crystal, space group, case, method, result, experiment
orthorhombic aluminum tungstate, -, -, r2SCAN, isotropic shear modulus 42.3 GPa; isotropic Young's modulus 101 GPa; isotropic Poisson's ratio 0.190; elastic constant C11 87.8 GPa; elastic constant C12 16.3 GPa; elastic constant C13 12.0 GPa, -
bismuth oxyselenide, I4/mmm, -, r2SCAN0, volume 18.2 Å³/atom, volume = 18.49 Å³/atom (diffraction)
Cs3Nb2AsSe11, Cc, using the r2SCAN-rVV10 relaxed structure, HSE06, calculated band gap 1.94 eV, -
AlB2-type tantalum diboride, P6/mmm, -, PBE, volume 9.2 Å³/atom, volume = 8.93 Å³/atom (diffraction)
cubic pyrochlore Cd2Re2O7, -, -, vdW-DF2, spin moment of Re 0.24 μB, -
Ce2O3, P-3m1, -, HSE06, volume 15.8 Å³/atom, Ce2O3 (P321): volume = 15.80 Å³/atom (diffraction)
Mn3B4 (manganese boride), Immm, -, RPBE, volume 8.2 Å³/atom, volume = 8.24 Å³/atom (diffraction)
cadmium tin phosphide chalcopyrite, -, -, rVV10, formation energy -0.11 eV/atom, formation enthalpy = -89.8 kJ/mol
tetragonal zircon BiVO4, I41/amd, -, rev-vdW-DF2, lattice constant a 7.336 Å; lattice constant c 6.465 Å, "a = 7.303, c = 6.458 Å (dreyerite, zircon type)"
Pd2ZrGa, Fm-3m, -, optB88-vdW, lattice constant a 6.454 Å, "a = 6.375 Å (polycrystal, powder XRD)"
InGaO3 II, -, -, HSEsol, calculated band gap 3.40 eV, "InGaO3 (β-Ga2O3 type, C2/m): band gap = 3.3 eV (approximate)"
nickel oxide, Fm-3m, -, RPBE, isotropic shear modulus 71.2 GPa; isotropic Young's modulus 188 GPa; isotropic Poisson's ratio 0.319; elastic constant C11 300 GPa; elastic constant C12 110 GPa; elastic constant C13 110 GPa, "shear modulus = 84 GPa (298 K, fully dense), Young's modulus = 220 GPa (298 K, fully dense), Poisson's ratio = 0.28 (single crystal, 298 K), C11 = 271 GPa (298 K, ultrasonic), C12 = 125 GPa"
dicalcium germanide, Pnma, -, rev-vdW-DF2, lattice constant a 7.552 Å; lattice constant b 4.819 Å; lattice constant c 8.971 Å, "a = 7.734, b = 4.834, c = 9.069 Å (diffraction, on the paper's own axes)"
rhodochrosite (MnCO3), R-3c, -, PBEsol, lattice constant a 4.743 Å; lattice constant c 15.385 Å, "a = 4.768, c = 15.635 Å (rhodochrosite, single crystal, X-ray diffraction)"
ZnSb2O6, P42/mnm, -, rVV10, volume 12.0 Å³/atom, volume = 11.19 Å³/atom (diffraction)
gallium arsenide, -, -, BEEF-vdW, bulk modulus 56 GPa, "bulk modulus = 75.5 GPa (zincblende, 300 K)"